1. Na2GaAlO4 [P2/m, monoclinic], at 7.5 GPa: DFT-PBE theoretical band gap 4.0 eV
2. CrCoB2 [Amm2, orthorhombic]: revPBE theoretical band gap 0.0 eV
3. Sc3Ti2N3O4 [I-4m2, tetragonal]: DFT-PBEsol theoretical band gap 0.4 eV
4. Sr2RhO4 [I4/mmm], at 10 GPa: DFT-PBEsol theoretical band gap 0.0 eV
5. Ge3Si3N8 [C2, monoclinic]: PBE+D3(BJ) theoretical band gap 3.2 eV
6. tungsten phosphide [P-6m2, hexagonal]: AM05 theoretical band gap 0.0 eV; vs experimental value: WP (B31, Pnma): band gap = 0 eV (a metal, no gap)
7. In2AlN3 [Cm, monoclinic], keeping the Ga2AlN3 lattice: revPBE theoretical band gap 1.5 eV
8. LaZn2 [P6/mmm, hexagonal], at 3 GPa: DFT-r2SCAN theoretical band gap 0.0 eV
9. Mo2SeTe3 [P3m1, trigonal]: HSE06@PBE theoretical band gap 0.9 eV
10. GeSi3O8 [C2/m, monoclinic]: PBE0 theoretical band gap 6.7 eV
11. CdZnSSe [P3m1, trigonal]: GW (G₀W₀@PBEsol) theoretical band gap 1.9 eV; vs experimental value: Cd0.5Zn0.5S0.5Se0.5 (wurtzite, P63mc): band gap = 2.45 eV (film, 300 K, optical transmission)
12. HAuO2 [Pnma, orthorhombic], at 10 GPa: DFT-PBE theoretical band gap 1.1 eV